Computed values

monoclinic Hg₃ZnS₂Se₂ (space group Cm)
functional: r2SCAN meta-GGA
remark: doubtful
length of lattice vector a: 15.50 Å

WMo₂ReS₈, atomically thin sheet, biaxial strain ε∥ = -2.4%
functional: DFT (PBE)
calculated energy band gap: 0.00 eV

monoclinic Nb₂O₅ (space group P2/m)
functional: DFT-LDA
remark: doubtful: it includes the strain energy of another functional's geometry
total energy with respect to the I4/mmm structure: -163.3 meV per atom

orthorhombic Ge₂SnSiO₈ (space group Pmmm)
functional: r2SCAN meta-GGA
reciprocal of the direction-averaged inverse hole effective mass: 1.490 mₑ

trigonal CdZnO₂ (space group P3m1), -0.5% (0001) biaxial strain
functional: DFT (PBEsol)
εzz (z normal to the (0001) plane): 0.506 %

YCI, sheet, +1.2% biaxial strain in its plane
functional: DFT (PBEsol)
average DOS within approximately ±0.2 eV of the Fermi level: 0.291 states/eV per atom

rhombohedral Sc₂TeSe (space group R-3m), constrained to the Bi₂TeSe lattice
functional: DFT (PBEsol)
average DOS within approximately ±0.2 eV of the Fermi level: 1.024 states/eV per atom

rhombohedral graphite (C) (space group R-3m), started as R-3m (form 1)
functional: rev-vdW-DF2
B0: 159 GPa
experimental value: C (cubic, Fd-3m): bulk modulus 442 GPa (298 K)

orthorhombic Au₄PbSnP₄ (space group Amm2)
functional: PET-OMat-S (machine-learned potential)
lowest zone-center optical phonon frequency (negative if imaginary): 14.69 1/cm

zincblende AlAs, -1% (001) biaxial strain
functional: r2SCAN meta-GGA
lowest zone-center optical phonon frequency (negative if imaginary): 362.4 1/cm

rhombohedral Bi (space group R-3m), -1% biaxial strain in the (0001) plane
functional: r2SCAN meta-GGA
length of lattice vector a: 4.489 Å
lattice constant c: 12.57 Å
density: 9.494 g/cm³
average nearest-neighbor distance ⟨dNN⟩: 3.060 Å
shortest Bi nearest-neighbour distance: 3.060 Å
d_max from Bi to its first coordination shell: 3.644 Å
experimental value: unstrained Bi (A7, R-3m): a = 4.54, c = 11.84 Å (hexagonal axes); unstrained Bi (native bismuth, R-3m): density 9.8 g/cm³

rhombohedral ScIn₂GaO₆ (space group R3), +3% (0001) biaxial strain
functional: DFT (PBE)
length of lattice vector a: 5.553 Å
lattice constant c: 14.01 Å
density: 5.864 g/cm³
average nearest-neighbor distance ⟨dNN⟩: 2.082 Å
shortest O nearest-neighbour distance: 2.019 Å
d_max from O to its first coordination shell: 2.318 Å

ferroelectric LiNbO3 (space group R3c), at 1.5 GPa
functional: SevenNet-0+D3(BJ) (machine-learned potential)
remark: without LO-TO splitting
highest phonon wavenumber at q = 0 (without LO–TO splitting): 853 1/cm
experimental value: LiNbO3 (R-3) at ambient pressure: highest zone-centre phonon 738 cm⁻¹ (powder, Raman scattering)

MoVS₄, atomically thin sheet, +2% in-plane uniaxial strain perpendicular to the shortest lattice vector
functional: DFT (PBEsol)
in-plane strain perpendicular to the loading direction: -0.437 %

tetragonal Cs₂BaGeI₆ (space group P4/mmm), at a pressure of 1.5 GPa
functional: PBE+D3
cell volume per atom: 48.3 A^3/atom

Be5ZnO6 (space group Cm), +2% biaxial strain in the (001) plane, other dimensions held
functional: SevenNet-0+D3(BJ) (machine-learned potential)
energy relative to the unstrained structure: 8.922 meV per atom
direction-averaged in-plane stress σip (positive for tension): 8.970 GPa

orthorhombic Sn₃MgO₄ (space group Amm2), +1.6% (001) biaxial strain
functional: PBE+D3(BJ)
energy relative to the unstrained structure: 3.876 meV per atom
direction-averaged in-plane stress σip (positive for tension): 2.330 GPa

tetragonal BaCuSnSe₄ (space group I4mm)
functional: revPBE
formation energy: -0.57 eV per atom

orthorhombic BaSrTi₂O₆ (space group Amm2), -1% (010) biaxial strain
functional: DFT (PBEsol)
reciprocal of the direction-averaged inverse hole effective mass: 1.172 mₑ
energy relative to the unstrained structure: 2.893 meV per atom
direction-averaged in-plane stress σip (positive for tension): -3.696 GPa

orthorhombic LuNiSi₃ (space group Cmmm)
functional: DFT (PBE)
length of lattice vector a: 3.887 Å
unit-cell edge length b: 20.92 Å
lattice constant c: 3.903 Å

orthorhombic MoFe₂B₄ (space group Immm)
functional: WC
net spin moment: 0.21 μB per atom

TiCoPtAl (space group Pmmm)
functional: r2SCAN meta-GGA
average DOS within approximately ±0.2 eV of the Fermi level: 0.432 states/eV per atom
Fermi velocity averaged over the Fermi surface: 4.173 10⁵ m/s
spin polarization near the Fermi level: 65.20 %
highest spin magnetic moment among all atomic sites: 1.524 μ_B

orthorhombic BaPbSn₂O₆ (space group Amm2), +1% (001) biaxial strain
functional: DFT (PBEsol)
remark: without LO-TO splitting
highest phonon wavenumber at q = 0 (without LO–TO splitting): 658 1/cm

orthorhombic HfSiO₄ (space group Cmmm)
functional: DFT (PBE)
cell volume per atom: 10.3 A^3/atom
experimental value: HfSiO4 (I41/amd): volume 10.73 Å³/atom (diffraction)

hexagonal InGaTe₂ (space group P-6m2)
functional: PBE+D3
calculated smallest direct gap: 0.207 eV

monoclinic FeTi₂S₂Se₂ (space group C2/m), at a pressure of 20 GPa
functional: revPBE
average DOS within approximately ±0.2 eV of the Fermi level: 0.411 states/eV per atom

BaO2 (space group Cmcm)
functional: DFT (PBEsol)
remark: doubtful
unit-cell edge length b: 7.967 Å

CsCl-type CuZr
functional: DFT (PBE)
formation energy: -0.11 eV per atom

ZnO (space group P42/mnm)
functional: HSE06@PBE
calculated smallest direct gap: 2.486 eV
experimental value: ZnO (wurtzite, P63mc): band gap 3.37 eV (bulk)

TiTa2W2C5 (space group Imm2)
functional: PET-OMat-S (machine-learned potential)
cell volume per atom: 10.7 A^3/atom

RuPtCu2Al8 (space group C222), -0.75% biaxial strain in the (001) plane
functional: DFT (PBEsol)
average DOS within approximately ±0.4 eV of the Fermi level: 0.423 states/eV per atom
energy relative to the unstrained structure: 1.113 meV per atom
direction-averaged in-plane stress σip (positive for tension): -1.657 GPa

tetragonal SnSi₇ (space group P-4m2)
functional: SevenNet-0 (machine-learned potential)
cell volume per atom: 21.7 A^3/atom